Task: estimate the DFT-PBEsol result for NbO₄Ti [Pmn2₁, no. 31] ((100) biaxial strain, ε = +2.4%).
Answer: V/N 11.4 Å³ per atom

Q: What does DFT-PBE give for B2 AlNi [Pm3̄m, no. 221]?
A: The V/N is 12.1 Å³ per atom.
When AlNi (Pm-3m) is measured, the volume is 11.96 Å³/atom (diffraction).